Simulation summary

When V₂Co₃ (No. 139) is calculated with DFT (r2SCAN), the cell volume per atom is 11.4 Å3/atom.

When CoFePt₂ (No. 119) is calculated with DFT (r2SCAN) (remark: not the ground state), the cell volume per atom is 13.7 Å3/atom.

When magnesium boron nitride (No. 194) (at 8 GPa) is calculated with DFT-PBEsol, the cell volume per atom is 11.6 Å3/atom. Experiment gives Mg3BN3 (P63/mmc) at ambient pressure a volume of 12.46 Å³/atom (diffraction).

When InGaAlAs₃ (No. 9) is calculated with DFT (LDA), the cell volume per atom is 23.9 Å3/atom.

When wolframite-type GaTaO4 (P2/c) (+0.5% uniaxial strain along [100]) is calculated with DFT-PBEsol, the cell volume per atom is 10.6 Å3/atom.

When GeSi₃ (No. 12) is calculated with hybrid DFT (HSE06), the cell volume per atom is 20.7 Å3/atom.

We ran rev-vdW-DF2 on Pt₆SnPb₅ (No. 155) (ε_biax = -2.25% in the (0001) plane) and found that its cell volume per atom is 22.2 Å3/atom.

When V₄GaSiC₂ (No. 187) is calculated with PET-OMat-S (machine-learned potential), the cell volume per atom is 11.7 Å3/atom.

When YAlN2 (P3m1) (-1% biaxial strain in the (10-10) plane) is calculated with DFT (r2SCAN), the cell volume per atom is 14.1 Å3/atom.

When BeMgZn₂S₄ (No. 111) (ε_biax = -0.5% in the (100) plane) is calculated with AM05, the cell volume per atom is 18.6 Å3/atom.

We ran TPSS on W2CuCS2 (P3m1) and found that its cell volume per atom is 14.4 Å3/atom.

When GdCuMnGe₂ (No. 119) (ε_biax = -3.6% in the (100) plane) is calculated with DFT (r2SCAN), the cell volume per atom is 16.8 Å3/atom.